First-principles data

In experiments on unstrained YSi2 (P6/mmm), the volume is 17.71 Å³/atom (diffraction). When ThSi2-type YSi2 in I41/amd (-3% uniaxial strain along [100]) is calculated with PET-OMat-S (machine-learned potential), the volume is 19 Å³/atom.

When unstrained CuCNS (Pbca) is measured, the volume is 16.53 Å³/atom (diffraction). When rhombohedral beta-CuCNS (+2% uniaxial strain along [11-20]) is calculated with PBEsol, the volume is 17 Å³/atom.

When manganese aluminum germanide in I4mm, tetragonal is calculated with r2SCAN, the calculated smallest direct gap is 0.901 eV.

When Ta6Zn2GaAl3 in C2 is calculated with HSE06, the volume is 16 Å³/atom.

We ran HSE06 on Cs2CdMgI2Br4 in I4/mmm, tetragonal and found that its electron effective mass is 0.23 m_e.

When LuHfNbO6 in P-31c, trigonal is calculated with r2SCAN (remark: doubtful: two programs disagree under PBEsol), the hole mass (harmonic mean over directions) is 1.252 m_e.

When LaNiSi in I4_1md, tetragonal is calculated with r2SCAN, the volume is 20 Å³/atom.

When SrZn2Cl4F2 in C2/m, monoclinic is calculated with AM05, the electron effective mass is 0.45 m_e.

When Hg4S3Te in Amm2, orthorhombic is calculated with r2SCAN, the lattice constant a is 4.306 Å, the lattice constant b is 8.628 Å, the lattice constant c is 12.19 Å, the density is 7.526 g/cm³, the mean distance to the nearest neighbour is 2.601 Å and the mean distance from S to its 4 nearest neighbours is 2.598 Å.

When Al5N2P3 in R3m (on the lattice of Ga5N2P3) is calculated with r2SCAN, the mean distance to the nearest neighbour is 2.110 Å and the mean distance from the Al site to its first shell of neighbours is 2.199 Å.

When La2MnCo3Ge4 in C222, orthorhombic is calculated with r2SCAN, the mean distance from Co to its 4 nearest neighbours is 2.388 Å.

Measurements on Zr2Co (I4/mcm) find a formation enthalpy of -79.3 kJ/mol (by direct synthesis calorimetry). We ran RPA@r2SCAN on Zr2Co in I4/mcm, tetragonal and found that its formation energy is -0.2 eV/atom.

Experiment gives unstrained ZrGeO4 (I41/a) a volume of 10.41 Å³/atom (diffraction). When zirconium orthogermanate in Cmmm, orthorhombic (-0.75% biaxial strain in the (001) plane) is calculated with PBEsol, the volume is 11 Å³/atom.

When MnFeAl2 (alloy, Pm-3m) is measured, the saturation moment per atom is 0.44 μB (2 K, SQUID). We ran MS1 on MnFeAl2 in Fm-3m, cubic and found that its magnetic moment is 1.4 μB/atom.

When Zr2ScFe3Pt6 in C2/m is calculated with r2SCAN, the density is 13.94 g/cm³, the mean distance to the nearest neighbour is 2.790 Å, the lattice constant a is 9.662 Å, the lattice constant b is 5.630 Å, the lattice constant c is 6.858 Å and the β of the conventional cell is 90.74 °.

We ran HSE06 on Cd4ZnSTe4 in Cm, monoclinic and found that its calculated band gap is 1.5 eV.